Crystal; Symmetry; System; Method; Remark; Result; observed
Pb2TeSe; I41/amd; -; r2SCAN+rVV10; -; "mass per unit volume 8.15 g/cm³; energy above the convex hull of competing phases 24 meV per atom; cohesive energy (E_coh) 3.41 eV/atom"; -
PtCo2; Cmcm; -; DFT-r2SCAN; -; E_form -0.08 eV/atom; -
Pb3Y (331) surface; Pm-3m; -; DFT-r2SCAN; -; vacuum work function 3.68 eV; -
VRuRh6Ir; Cmmm; -; r2SCAN, from the optical spectrum; -; plasma frequency of the conduction electrons 5.60 eV; -
Mn2Sr2OSe2F2 (118) surface; I4/mmm; -; DFT-r2SCAN; -; surface energy σ 0.68 J/m²; -
Mo2SiSe4S2; P-3m1; -; HSE06+D3; -; "calculated direct band gap 1.74 eV; mass per unit volume 6.08 g/cm³; energy above the convex hull of competing phases 15 meV per atom"; -
MgTa2B6; R-3m; -; DFT-r2SCAN; -; r2SCAN square-wire resistivity ρ (w = 8 nm, T = 300 K) 39.5 μΩ cm; -
NiNbSrLi2Na3As4; Pm; -; DFT-HSE06; -; calculated direct band gap 0.85 eV; -
SbSe; Cmce; -; r2SCAN+rVV10; -; net magnetic moment μ 0.00 μB/atom; -
In2AsSe; P4/mmm; -; DFT-r2SCAN; -; average volume per atom 23.7 Å3/atom; -
Al7Mg; Fm-3m; -; DFT-r2SCAN; -; K_0 84 GPa; -
Sn6Cu6Pb3Ba9Sb2S32; R3; temperature: 300; Boltzmann equation in PET-MAD, on a structure that the potential relaxed and DFT didn't; -; "relative coherence contribution to the lattice thermal conductivity at room temperature (BTE, machine-learned potential) 41.57 %; four-phonon scattering rate normalized to the total rate for heat-carrying phonons at room temperature (BTE with MLP force constants) 6.6 %; phonon MFP at 50% of cumulative κ_L at room temperature from the Boltzmann transport equation with an MLIP 40.1 nm; κ_lat (a axis, 300 K, MLIP-BTE) 0.45 W/m·K; κ_L along b at room temperature (BTE, MLIP) 0.45 W/m·K; c-axis lattice thermal conductivity at room temperature from the Boltzmann transport equation with a machine-learned potential 0.47 W/m·K"; -
Mo2NbHg2CsTe2Se4; Cm; -; r2SCAN+rVV10; -; average volume per atom 25.3 Å3/atom; -
Mn3Fe2; P4132; -; DFT-r2SCAN; the magnetic order is undecided; "maximum local magnetic moment 3.83 μ_B; magnetic polarization J 1.34 T; absolute value of the spin polarization at E_F 28 %; ferromagnetic stabilization energy relative to the lowest competing magnetic order -99 meV per magnetic atom"; -
Cu4LiB10C10N10I5; Pm; -; r2SCAN+rVV10; -; average volume per atom 14.7 Å3/atom; -
Sc2SbSe; R-3m; -; DFT-r2SCAN; -; average volume per atom 22.8 Å3/atom; -
Au5WTa2Mg4; P4/mmm; -; DFT-PBEsol; -; E_form -0.41 eV/atom; -
Al2GaNi2; I4mm; -; DFT-r2SCAN; -; K_0 154 GPa; -
CuAl2-type Ta2Ni; I4/mcm; (100) surface, no spin; DFT-r2SCAN; -; surface energy σ 3.03 J/m²; -
SbTe2 (11-22) surface; P-3m1; -; r2SCAN+rVV10; perhaps lowered by a distortion; surface energy σ 0.27 J/m²; -
CuAu-type GaInAs2; -; temperature: 300, mass of: As, mass: 200.0; Boltzmann equation in r2SCAN+rVV10, with As's mass set to 200; -; "orientation-averaged phonon thermal conductivity at room temperature from the Boltzmann transport equation using r²SCAN and a modified mass for one element 20.85 W/m·K; largest eigenvalue of κ_lat (r2SCAN, phonon BTE, T = 300 K, one element's mass altered) 21.87 W/m·K; minimum over directions of the lattice thermal conductivity κ_l at room temperature from r2SCAN Boltzmann transport with mass substitution on one element 18.82 W/m·K; lattice thermal conductivity anisotropy κ_max/κ_min at room temperature with one element's mass changed (BTE, r2SCAN) 1.16; mean phonon thermal conductivity of the isotopically pure crystal at room temperature from the Boltzmann transport equation in r2SCAN, with the mass of one element altered 20.96 W/m·K; mean fractional linewidth ⟨Γ/ω⟩ at room temperature from the phonon BTE (r2SCAN, one element assigned a different mass) 0.49 %"; -
TiGaMgN3; Cc; -; DFT-r2SCAN; -; "maximum thickness-mode coupling k_t² for longitudinal bulk acoustic waves 8.1 %; maximum longitudinal piezoelectric strain coefficient 12.6 pC/N; e_33,max 1.48 C/m2; maximum effective transverse piezoelectric coefficient e31,f 1.32 C/m2; piezoelectric voltage coefficient g_33 along the direction of its maximum 90.1 mV m/N; maximum energy harvesting figure of merit e31,f²/ε 13.7 GPa"; -
CdMg3Ba2As4; C222; -; HSE06+D3; -; E_form -1.03 eV/atom; -
In4CoCu11S16; P-4m2; -; r2SCAN+rVV10; -; E_form -0.47 eV/atom; -
chalcopyrite cadmium silicon diarsenide; -; -; DFT-HSE06; -; calculated direct band gap 1.43 eV; band gap 1.6 eV
MoWBi4O12; P2_1; -; DFT-r2SCAN; -; "modulus of elasticity in shear 49 GPa; Young's modulus E 110 GPa"; -
Al3Mo4Ge5; P1; -; revTPSS; -; average volume per atom 14.8 Å3/atom; -
double perovskite MgSr2TeO6 (001) surface; I4/m; -; DFT-r2SCAN; may be polar; surface energy σ 1.41 J/m²; -
CaAgBiTe3; P3m1; -; r2SCAN+rVV10; -; E_form -0.71 eV/atom; -
LuO4N (001) surface; I-4; -; DFT-r2SCAN; perhaps lowered by a distortion; surface energy σ 0.29 J/m²; -
Ba5Bi3; P63/mcm; -; r2SCAN+rVV10; the magnetic order is undecided; "maximum local magnetic moment 0.06 μ_B; magnetic polarization J 0.03 T"; -
Os3Nb2Zr3; P6_3/mcm; -; DFT-PBEsol; -; "modulus of elasticity in shear 62 GPa; Young's modulus E 167 GPa"; -